DFT results

* Mg3BN3 (magnesium boron nitride) in P4/mmm, -1% strain applied along the [001] axis: vdW-DF3-opt1 mean atomic volume 10.6 Å^3/atom; vs lab value: unstrained Mg3BN3 (P63/mmc): volume 12.46 Å³/atom (diffraction)
* YZnGa in P6_3mc, at 4 GPa: PET-OMat-S (machine-learned potential) mean atomic volume 19.3 Å^3/atom
* PdGaO2 in P63/mmc: optPBE-vdW N(E) within ~0.2 eV of EF 0.136 states/eV per atom
* InAl2SbAs2 in P3m1: TM ΔEf -0.18 eV per atom
* TaHfMo4 in P-3m1: GAM mean atomic volume 16.9 Å^3/atom
* Si3C in P-3m1: MEAM (force field) (remark: without LO-TO splitting) maximum zone-center phonon frequency (no LO-TO splitting) 799 cm-1
* hexagonal-diamond Ge in P63/mmc: MACE-MPA-0+D3(BJ) (machine-learned potential) mean atomic volume 23.0 Å^3/atom; vs lab value: Ge (Fd-3m): volume 22.64 Å³/atom (298 K, diffraction)
* AgAuIn2S4 in I-4: PBEsol (remark: without LO-TO splitting) maximum zone-center phonon frequency (no LO-TO splitting) 308 cm-1
* K2NaP in F-43m: mTASK calculated direct band gap 4.485 eV
* Zr3S2Se4 in R3: rVV10 mean atomic volume 25.1 Å^3/atom
* SrAg5Cd in I-4m2, on the lattice of SrAg5In: PBEsol basal-plane resistivity due to electron-phonon scattering at room temperature 9.858 uOhm cm, c-axis ρe-ph at room temperature 13.47 uOhm cm, total EPC strength λ 0.283, electron mean free path (EMFP) at room temperature 15.35 nm
* KAu2 in Imma: SOGGA ΔEf -0.03 eV per atom
* Sr4MnPdO6 in C2/m: HSE06 (remark: doubtful: the cell and its end members may not have kept one structure) ΔE_mix vs. Immm Sr2MnO3 and Immm Sr2PdO3 -11.70 meV/atom
* Sr2ScSbO6 in I4/m, (110) plane strained biaxially by +1.6%, remaining dimensions unchanged: PBEsol static dielectric constant ε0 26.6; vs lab value: unstrained Sr2ScSbO6 (tetragonal): static permittivity 12.5 (at 1 MHz)
* ordered In1.5Ga0.5NSb in Cm: r2SCAN mean Sb–neighbor distance (4 nearest neighbors) 2.759 angstrom
* Ca2MgSe3 in P-3m1: SCAN+rVV10 ΔEf -1.99 eV per atom
* NiW3B4 in Cm, +5.4% shear strain between [100] and [010]: r2SCAN+rVV10 N(E) within ~0.2 eV of EF 0.345 states/eV per atom, total energy per atom referenced to zero strain 18.02 meV/atom, tangential stress 10.83 GPa
* Ba2GeO4 in Fddd: PBEsol elastic Debye temperature θD 229.1 K
* NiIrCo2 in F222: PET-OMat-S (machine-learned potential) largest normal-mode wavenumber at the simulation cell's Brillouin-zone center 249.7 cm-1, ΔE_mix vs. I41/amd IrCo and I41/amd NiCo 27.78 meV/atom
* InGa5BAs7 in R3m, +3% uniaxial strain along [0001]: GFN1-xTB (tight binding) total energy per atom referenced to zero strain 6.737 meV/atom, stress along the uniaxial loading direction (positive for tension) 3.211 GPa
* ordered Cd0.5Mg0.5Te in P4/mmm: WC N(E) within ~0.2 eV of EF 0.336 states/eV per atom, average vF 3.947 10⁵ m/s
* Ta2V3Re in R-3m: HSE12s mean atomic volume 15.1 Å^3/atom
* Ru5Ga in Cmmm: PBEsol density 11.73 g/cm³, mean distance to the closest neighbouring atom 2.601 angstrom, unit-cell parameter a 3.746 angstrom, lattice parameter c 3.769 angstrom, average distance from the Ru site to its first coordination shell 2.801 angstrom
* ordered In0.25Ga0.5Al0.25P in C2/m: MACE-MPA-0 (machine-learned potential) ΔEf -0.05 eV per atom
* RhCo2Sn in P4/mmm: HSEsol lowest optical phonon frequency at Γ (imaginary shown as negative) 131.7 cm-1
* SrPd in R-3m: vdW-DF3-opt2 ΔEf -0.47 eV per atom
* MgSc2Ni in P4/mmm: SCAN+rVV10 ΔEf -0.30 eV per atom
* MgTiRhAl in F-43m: optB88-vdW calculated direct band gap 1.285 eV
* ordered In0.5Ga0.5Sb in Pmm2: LDA mean atomic volume 24.8 Å^3/atom
* La3MoO6 in R-3: CHGNet 0.3.0 (machine-learned potential) (remark: not the ground state; doubtful: it relaxed to a cell whose proportions differ from the given one's by over 8%) bulk modulus K 112 GPa
* Mg3NiO4 in Pm-3m, +1.5% strain applied along the [110] axis: HSE06 calculated VBM–CBM gap 5.04 eV
* Ga6N2P2SbAs in P1: r2SCAN mean atomic volume 18.4 Å^3/atom